Measurements on Tl2O3 (Ia-3) find a band gap of 1.4 eV (degenerate n-type). Within revPBE+D3, Tl2O3 (Ia-3) is found to have a theoretical bandgap energy of 0.00 eV. Experimentally, FeSe2 (Pnnm) has a volume of 16.52 Å³/atom (198 K, diffraction). Within r2SCAN0, ferroselite (FeSe2) is found to have a cell volume per atom of 16.8 Å³/atom. Measurements on TbPO4 (I41/amd) find a volume of 12.18 Å³/atom (diffraction). xenotime TbPO4 was studied in HSEsol, where its cell volume per atom equals 11.8 Å³/atom. When Ta (Im-3m) is measured, the C44 is 81.8 GPa (bcc, single crystal, 300 K, adiabatic). alpha-Ta was studied in OFR2, where its elastic stiffness c33 equals 281 GPa, its elastic stiffness c44 equals 73.9 GPa and its elastic stiffness c66 equals 73.9 GPa. Within PBEsol, Cs2HfF6 (P-3m1) is found to have a formation energy per atom of -3.45 eV/atom. In the lab, ZrSiO4 (I41/amd) shows a refractive index of 1.92 (zircon, visible light) and a size of the birefringence of 0.055 (zircon, single crystal, visible). zircon (ZrSiO4) was studied in revPBE+D3 (remark: of the electrons alone, at long wavelengths), where its n equals 2.04 and its birefringence Δn equals 0.0504. Mn2BaAs2 (I4/mmm, #139) was studied in rev-vdW-DF2, where its cell volume per atom equals 21.7 Å³/atom. SnCsI3 (Pnma, #62) was studied in rVV10 (remark: it relaxed far from the starting structure), where its theoretical minimum direct band gap equals 0.99 eV. Measurements on CeB6 (Pm-3m) find a C44 of 81 GPa (experiment of Lüthi et al. 1984). Within optB86b-vdW, CeB6 (Pm-3m, #221) is found to have an elastic stiffness c33 of 486 GPa, an elastic stiffness c44 of 76.5 GPa and an elastic stiffness c66 of 76.5 GPa. Experimentally, AgAuTe4 (P2/c) has b = 4.478 Å (X-ray structure refinement, on the paper's own axes). AgAuTe4 (P2/c) was studied in SCAN, where its unit cell dimension a equals 8.930 Å, its lattice parameter b equals 4.528 Å, its cell parameter along the c axis equals 10.181 Å and its lattice angle β equals 124.19 deg. As measured, TiCo2Si (Fm-3m) has a saturation moment per atom of 0.49 μB (L2_1). TiCo2Si (Fm-3m, #225) was studied in revTPSS, where its magnetization M equals 0.50 Bohr magnetons per atom. Measurements on CuBaB2O5 (C2) find a = 6.485, b = 9.165, c = 3.971 Å (on the paper's own axes). CuBaB2O5 (C2, #5) was studied in BLYP, where its unit cell dimension a equals 6.553 Å, its lattice parameter b equals 9.348 Å, its cell parameter along the c axis equals 4.211 Å and its lattice angle β equals 96.70 deg. In experiments on Ba(IO3)2·H2O (C2/c), b = 7.981 Å (single crystal, 295 K, single-crystal X-ray diffraction, on the paper's own axes). Within PBE0, Ba(IO3)2·H2O (C2/c) is found to have a unit cell dimension a of 13.397 Å, a lattice parameter b of 8.153 Å, a cell parameter along the c axis of 9.002 Å and a lattice angle β of 131.47 deg. Experimentally, HgBaS2 (Pmc21) has a volume of 27.86 Å³/atom (296 K, diffraction). HgBaS2 (Pmc21, #26) was studied in PBE0, where its cell volume per atom equals 28.4 Å³/atom. In experiments on SnF4 (I4/mmm), the volume is 13.01 Å³/atom (diffraction). Within PBE, SnF4 (I4/mmm, #139) is found to have a cell volume per atom of 15.3 Å³/atom. In the lab, K2HgC4N4 (Fd-3m) shows a formation enthalpy of -32.2 kJ/mol. Within HSE06, cyanospinel K2HgC4N4 is found to have a formation energy per atom of 0.03 eV/atom. Experimentally, SnP2S6 (R3) has a = 5.999, c = 19.424 Å (layered rhombohedral R3, hexagonal setting). Within revPBE+D3, SnP2S6 (R3) is found to have a unit cell dimension a of 5.937 Å and a cell parameter along the c axis of 18.590 Å. As measured, WNiO4 (P2/c) has a formation enthalpy of -1130 kJ/mol (298 K, Kubaschewski's thermochemical tables). Within BEEF-vdW, with its ensemble's spread, wolframite WNiO4 is found to have a formation energy per atom of -1.69 eV/atom. In the lab, CuCa2O3 (Immm) shows a volume of 12.56 Å³/atom (diffraction). CuCa2O3 (Immm, #71) was studied in PBEsol, where its cell volume per atom equals 12.2 Å³/atom. As measured, Na2SO4 (Fddd) has a refractive index of 1.485 (at 589 nm) and a size of the birefringence of 0.013 (thenardite). Within B3LYP, thenardite (Na2SO4) (Fddd, #70) (remark: of the electrons alone, at long wavelengths) is found to have a n of 1.46 and a birefringence Δn of 0.0145. Within PBEsol, PdSe (P42/mbc, #135) is found to have a formation energy per atom of -0.33 eV/atom. Experimentally, CaTe (Fm-3m) has a volume of 31.93 Å³/atom (diffraction). rock salt CaTe was studied in revPBE, where its cell volume per atom equals 33.8 Å³/atom. Measurements on KBr (Fm-3m) find a = 6.59 Å (298 K). Within AM05, rock salt KBr is found to have a unit cell dimension a of 6.666 Å. As measured, MgSiO3 (enstatite, Pbca) has a band gap of 8.8 eV (300 K, normal-incidence specular reflectance). Within vdW-DF3-opt2, akimotoite (MgSiO3) (R-3) is found to have a theoretical bandgap energy of 6.04 eV.